Simulation summary

At the r2SCAN meta-GGA level, Ti4Ta4C7N (No. 121) (middle impurity pair) (remark: doubtful) shows an energy of the pair relative to the two isolated defects of 0.156 eV. According to r2SCAN-L, a Nb substitutional on Pd in Pd2In3 (No. 164) (5.56% Nb substitution) has a density of states within about 0.4 eV of the Fermi energy of 0.349 states/eV per atom. According to HSE06 hybrid DFT, a Hf6PtSe2(10-10) slab (No. 189) (19.2 Å thick) has a work function Φ of 3.84 eV. According to MVS, an Ag substitutional on Mg in BaMgZn2 (No. 166) (25% Ag substitution) has a density of states within about 0.4 eV of the Fermi energy of 0.628 states/eV per atom. At the GGA-PBEsol level, the (100) surface of CeRuAsO (P4/nmm) (6.1 Å film) shows a density of states within about 0.2 eV of the Fermi energy of 1.910 states/eV per atom, a spin polarisation of the electronic states near the Fermi level of 70.21 % and a maximum spin magnetic moment on a single atom of 0.489 Bohr magnetons. At the HISS+SOC level, the (100) surface of Cu2InSn (Pmmn) (6.1 Å film) shows a work function Φ of 4.21 eV. According to HSE06 hybrid DFT, a Ca2Ni3CuSi2(11-20) slab (No. 156) (9.9 Å thick) has a computed band gap Eg of 0.00 eV. According to r2SCAN meta-GGA, a Cu substitutional on Ni (site 1 of 2) in Ni4ZnO8 (No. 166) (1/8 substitution) (remark: not the ground state; doubtful) has a substitution energy E_sub of 1.38 eV. According to HSE06 hybrid DFT, a Ba6Mg2In(1 0 0) slab (No. 69) (6.1 Å thick) (remark: doubtful: it includes the strain energy of another functional's geometry) has a surface energy σ of 0.35 J/m2. At the evGW0@r2SCAN level, cubic perovskite silver metaniobate shows a computed band gap Eg of 2.67 eV. As measured, AgNbO3 (perovskite) has a band gap of 2.8 eV. At the r2SCAN meta-GGA level, HfGa2 (No. 65) shows a lattice parameter a of 3.945 angstrom, a b-axis length of 12.76 angstrom and a lattice parameter c of 4.091 angstrom. According to r2SCAN meta-GGA, Ga5PAs2Sb2 (No. 119) has a computed band gap Eg of 0.48 eV. At the r2SCAN meta-GGA level, an AgCu4Zn5(1 0 1) slab (No. 123) (11.2 Å thick) shows a surface energy σ of 1.43 J/m2. At the r2SCAN meta-GGA level, a neutral Bi-site vacancy (site 2 of 2) in Ba8Bi5Se (No. 82) (28-atom simulation cell) shows a density of states within about 0.4 eV of the Fermi energy of 0.108 states/eV per atom. At the r2SCAN meta-GGA level, a neutral Ga-on-Ba antisite in BaGa (No. 194) (24-atom simulation cell) shows an average displacement of first-nearest-neighbor atoms away from the defect site of 0.033 angstrom and a maximum host-atom displacement of 1.494 angstrom. At the GGA-PBEsol level, SrRuOsO6 (No. 149) (remark: doubtful) shows a B0 of 100 GPa. According to HSE06 hybrid DFT, a ZrNbN(1 0 0) slab (No. 129) (8.2 Å thick) has a density of states within about 0.2 eV of the Fermi energy of 0.492 states/eV per atom. According to r2SCAN meta-GGA, arsenopyrite-type FeAsSe has a lattice parameter a of 5.896 angstrom, a b-axis length of 5.838 angstrom, a lattice parameter c of 5.936 angstrom, a crystal density of 7.401 g/cc, a mean distance to the closest neighbouring atom of 2.333 angstrom and a lattice parameter β (conventional cell) of 112.9 °. Experiment gives it a = 5.959, b = 5.875, c = 5.998 Å (synchrotron powder X-ray diffraction, on the paper's own axes) and a density of 7.24 g/cm³ (arsenopyrite type, 298 K, X-ray density). At the EAM (force field) level, Ti2MoAl3 (Cmmm) shows a GH of 19.92 GPa, a Young's modulus (Voigt–Reuss–Hill average) of 54.08 GPa, a Poisson's ratio (Hill) of 0.358, a vL (polycrystal) of 4.562 km s⁻¹, a transverse elastic wave velocity in the polycrystal of 2.147 km s⁻¹ and a θD from elastic constants of 277.3 K. According to revPBE0, a N substitutional on O (site 3 of 4) in YScTi2O7 (No. 5) (14.3% N substitution) (remark: doubtful) has a computed widest band gap in the vicinity of the Fermi level of 2.835 eV. At the SG4 level, a Ge substitutional on As (site 1 of 2) in Y8SiAs4S3 (No. 166) (1/8 substitution) (remark: doubtful: it includes the strain energy of another functional's geometry) shows a substitution energy E_sub of 1.25 eV. At the MS-B86bl level, Mn substituting for Fe (next to 8 Fe) in Fe5Si3 (Im-3m) (10% Mn) shows a density of states within about 0.4 eV of the Fermi energy of 0.418 states/eV per atom, a spin polarisation of the electronic states near the Fermi level of 75.71 %, a net spin magnetisation per cell of 7 Bohr magnetons and a maximum spin magnetic moment on a single atom of 2.774 Bohr magnetons. At the vdW-DF-C09 level, a Pt2Cu3(1 1 0) slab (No. 84) (8.2 Å thick) shows a density of states within about 0.2 eV of the Fermi energy of 0.612 states/eV per atom. According to r2SCAN meta-GGA, UBi2O6 (No. 164) has a heat of formation of -2.17 eV per atom.